HSE run on Zn₂SiS₄ (space group I4̄2m) finished: computed VBM–CBM gap = 4.11 eV
r²SCAN run on In₂GeS₄ (space group C2/m) finished: computed VBM–CBM gap = 0.77 eV
HSE run on CaSn₂O₅ (space group Cmcm) finished: computed VBM–CBM gap = 3.23 eV
HSE run on K2TeBr2Cl4 (space group P21/c) finished: computed VBM–CBM gap = 3.02 eV
r2SCANh run on Zn₁₂W₁₁O₄₄(SO₄) (space group C2) finished: computed VBM–CBM gap = 4.17 eV
r2SCAN+U run on NiV₂Te₂O₁₀ (space group P1̄) finished: computed VBM–CBM gap = 2.16 eV
HSE run on MgZn₄S₅ (space group P3m1) finished: computed VBM–CBM gap = 3.45 eV
B3LYP run on Si₂₈C₃N (space group I4̄3m) finished: computed VBM–CBM gap = 0.00 eV
r2SCAN+rVV10 run on TlBS2 (space group R-3m) finished: computed VBM–CBM gap = 2.00 eV
r²SCAN run on PdSi₆₄ (space group P4̄3m) finished: computed VBM–CBM gap = 0.73 eV
HSE run on strontium tin oxide (space group P6₃/mmc) finished: computed VBM–CBM gap = 2.90 eV; vs experimental value: SrSnO3 (Pnma): band gap 3.93 eV
HSE run on CrHf₁₅O₃₂ (space group Cm) finished: computed VBM–CBM gap = 2.62 eV
r2SCAN+rVV10 run on LaRhBi₂ (space group P4/nmm) finished: computed VBM–CBM gap = 0.00 eV
HSE06 with spin-orbit coupling run on BiSbTe₃ (space group P2/m) finished: computed VBM–CBM gap = 0.14 eV
HSE run on ThCu₂P₂ (space group P3̄m1) finished: computed VBM–CBM gap = 0.38 eV
HSE run on BaGe₇N₁₀ (space group Pc) finished: computed VBM–CBM gap = 3.82 eV
G0W0 with spin-orbit coupling run on HfZr2Se6 (space group P-3m1) finished: computed VBM–CBM gap = 1.12 eV
HSE run on GaSiTe (space group R3̄m) finished: computed VBM–CBM gap = 1.59 eV
r2SCAN+rVV10 run on CuZn₂GaTe₄ (space group I4̄2m) finished: computed VBM–CBM gap = 1.19 eV
r2SCANh run on YBi₁₆Mg₇O₄₈ (space group Fmmm), no spin finished: computed VBM–CBM gap = 0.00 eV
HSE run on Al7ZrTa16O48 (space group Fmmm) finished: computed VBM–CBM gap = 0.07 eV
r2SCAN0 run on LuYO₃ (space group P6₃/mmc) finished: computed VBM–CBM gap = 5.86 eV
r²SCAN run on In₆ReO₁₂ (space group R3̄) finished: computed VBM–CBM gap = 0.23 eV
an optimally tuned hybrid with spin-orbit coupling run on SrAg₂SiSe₄ (space group I222) finished: computed VBM–CBM gap = 1.53 eV
HSE run on Ba4MgSi2N6 (space group Fddd) finished: computed VBM–CBM gap = 2.55 eV
evGW0 run on Mg₂VN₃ (space group Cmc2₁) finished: computed VBM–CBM gap = 3.67 eV
G0W0 with spin-orbit coupling run on Sr₅As₂P₆ (space group C2/m) finished: computed VBM–CBM gap = 1.95 eV
HSE06+D3 run on chalcopyrite silver indium disulfide (space group I4̄2d) finished: computed VBM–CBM gap = 1.56 eV; vs experimental value: band gap 1.87 eV (300 K)
DD-r2SCANH run on sillimanite (Al₂SiO₅) finished: computed VBM–CBM gap = 9.37 eV; vs experimental value: band gap 9.1 eV (single crystal, XPS valence edge plus core-level electron energy loss onset)
evGW0 run on InAl₃P₄ (space group P4̄3m) finished: computed VBM–CBM gap = 2.76 eV
r²SCAN run on Fe5Pt4 (space group I4/mmm) finished: computed VBM–CBM gap = 0.00 eV
HSE run on Mg2GaSbN4 (space group Pc) finished: computed VBM–CBM gap = 2.92 eV